Simulation summary

B2 Ga1 In1 N4 [I-42m, No. 121], +0.8% strain applied along the [001] axis by DFT-LDA → calculated band gap 2.0 eV
PbSb2O6-type manganese(II) antimonate by DFT (r2SCAN) → magnetic moment 0.6 μB/atom [experiment: saturation moment per atom 0.5444 μB (powder, in a saturating field, 2.4 K, pulsed-field magnetisation up to 25 T)]